First-principles data

DFT-PBEsol run on NaLaZr2O6 (Fm-3m) finished: calculated bandgap energy = 2.74 eV
DFT-HSE06 run on Cd6S3Se2Te (P3m1), +1.5% biaxial strain in the (0001) plane finished: calculated bandgap energy = 0.83 eV
PET-OMat-S (machine-learned potential) run on zincblende SiGe (F4̄3m) (remark: without LO-TO splitting) finished: maximum zone-center phonon frequency (no LO-TO splitting) = 399 cm⁻¹ [measured: Si0.5Ge0.5 (diamond-type random alloy, Fd-3m): highest zone-centre phonon = 490 cm⁻¹ (film, 300 K, Raman scattering)]
DFT-PBEsol run on TiSi₂GeO₈ (P1̄) (remark: doubtful) finished: CBM effective mass = 1.96 mₑ
PET-OMat-S (machine-learned potential) run on PdNi3Si4 (Pm), +3% biaxial strain in the (001) plane finished: strain energy = 15.03 meV per atom, mean in-plane normal stress in the tension-positive convention = 5.915 GPa
DFT (LDA) run on Al2PSb (R3m), -2.4% biaxial strain in the (11-20) plane (remark: without LO-TO splitting) finished: maximum zone-center phonon frequency (no LO-TO splitting) = 444 cm⁻¹
EAM (force field) run on B2 NiAl (Pm-3m), -1.6% biaxial strain in the (110) plane finished: lowest zone-centre optic mode frequency (negative when imaginary) = 318.8 cm⁻¹
DFT-PBEsol run on PbSnZr2O6 (P4/mmm) finished: formation energy from the elements = -2.47 eV atom⁻¹
revPBE run on 10H-SiC (P3m1), +2% uniaxial strain along [1-100] finished: CBM effective mass = 0.49 mₑ [measured: unstrained SiC (alpha, wurtzite, P63mc): electron mass = 0.6 m_e (300 K)]
PBE+U run on K₂Ni₃Si₅O₁₄ (P1̄) finished: average volume per atom = 12.1 Å^3/atom
rev-vdW-DF2 run on Pb2Si4C3Ge3 (P3m1) finished: formation energy from the elements = 0.52 eV atom⁻¹
MACE-MPA-0 (machine-learned potential) run on Hf3Ta3Al2C4 (P3m1) finished: lowest zone-centre optic mode frequency (negative when imaginary) = 39.64 cm⁻¹
DFT-PBE run on L10 FePd (P4/mmm) finished: formation energy from the elements = -0.05 eV atom⁻¹
DFT-r2SCAN run on MnSe (manganese monoselenide) (Fm3̄m) (remark: not the ground state) finished: magnetic moment = 2.50 μ_B/atom
SevenNet-l3i5 (machine-learned potential) run on TiTaRu₂ (P4/mmm), uniaxially strained by +0.5% along [001] finished: average volume per atom = 15.3 Å^3/atom
r²SCAN+rVV10 run on AlGaP₂ (P3m1) finished: average volume per atom = 20.2 Å^3/atom
DFT-PBE run on ZrVN₂ (P4/mmm) (remark: not the ground state) finished: D(E) averaged from about 0.2 eV below to about 0.2 eV above EF = 0.728 states/eV per atom, mean magnitude of the group velocity on the Fermi surface = 3.550 10⁵ m/s, spin polarisation near the Fermi level = 49.34 %, Voigt–Reuss–Hill shear modulus = 140.2 GPa, Young's modulus (Voigt–Reuss–Hill average) = 350.0 GPa, single-crystal elastic constant C11 = 418.4 GPa
r²SCAN+rVV10 run on Ca3HgO4 (P4/mmm) finished: formation energy from the elements = -2.56 eV atom⁻¹
PBEsol+D3(BJ) run on Zn₂InAl₃O₈ (Cm), uniaxially strained by -1% along [100] finished: strain energy = 0.835 meV per atom, axial stress under uniaxial loading (tensile positive) = -2.580 GPa
DFT-PBE run on Ba₃TaRu₂O₉ (P4/mmm) (remark: not the ground state; doubtful) finished: magnetic moment = 0.22 μ_B/atom
DFT-PBE run on Zr₅Bi₃Sb (P6₃/mcm) finished: theoretical density = 9.403 g/cm³, average nearest-neighbor distance ⟨dNN⟩ = 2.975 angstrom, unit-cell parameter a = 9.005 angstrom, c lattice constant = 6.060 angstrom, average nearest-neighbor distance at the 8-coordinate Sb site = 2.950 angstrom
LDA (VWN) run on ZnO (zinc monoxide) (F4̄3m), biaxial ε∥ = +3%, (111) plane finished: directionally averaged hole effective mass (harmonic mean) = 0.349 mₑ [measured: unstrained ZnO (P63mc): hole mass = 0.59 m_e (overall value)]
DFT (LDA) run on PbO (plumbous oxide) (P4/nmm), constrained to the SnO lattice finished: calculated bandgap energy = 0.38 eV [measured: unstrained PbO (α, P4/nmm): band gap = 1.96 eV (direct)]
HSE06@PBE run on 10H-zinc monosulfide, (0001) plane strained biaxially by +1.6%, remaining dimensions unchanged finished: calculated bandgap energy = 3.12 eV [measured: unstrained ZnS (F-43m): band gap = 3.7 eV (295 K, optical transmission)]
DFT-PBEsol run on h-tungstia (P6/mmm) finished: total-energy difference E − E_Pm3̄m = 0.10 meV per atom
PET-MAD-S 1.6 (machine-learned potential) run on cubic CsPbF3 (Pm-3m), +1.5% uniaxial strain along [001] finished: average volume per atom = 22.8 Å^3/atom [measured: unstrained CsPbF3 (Pm-3m): volume = 21.77 Å³/atom (diffraction)]
MACE-MPA-0 (machine-learned potential) run on pyrochlore AgTaO3 (Fd-3m), -1.2% biaxial strain in the (110) plane finished: average volume per atom = 14.4 Å^3/atom [measured: unstrained AgTaO3 (R3c): volume = 12.10 Å³/atom (diffraction)]
MACE-MPA-0 (machine-learned potential) run on TiPt₂CoSi₄ (Pm), uniaxially strained by -1.5% along [010] finished: average volume per atom = 14.4 Å^3/atom
DFT-PBE run on InGaS₃ (R3̄), uniaxially strained by -1.5% along [0001] finished: unit-cell parameter a = 6.446 angstrom, c lattice constant = 17.18 angstrom, theoretical density = 4.525 g/cm³, average nearest-neighbor distance ⟨dNN⟩ = 2.469 angstrom, shortest S nearest-neighbour distance = 2.445 angstrom, longest S–neighbour distance in the first coordination sphere = 2.751 angstrom
CHGNet 0.3.0 (machine-learned potential) run on ScBN₂ (Cm) finished: average volume per atom = 9.8 Å^3/atom
PET-OMat-S (machine-learned potential) run on PdNiGe₂ (P2₁/m) finished: lowest zone-centre optic mode frequency (negative when imaginary) = 86.13 cm⁻¹
PBE0@PBE run on BaPbZr2O6 (Pmm2), +1.6% uniaxial strain along [001], other dimensions held finished: calculated bandgap energy = 5.62 eV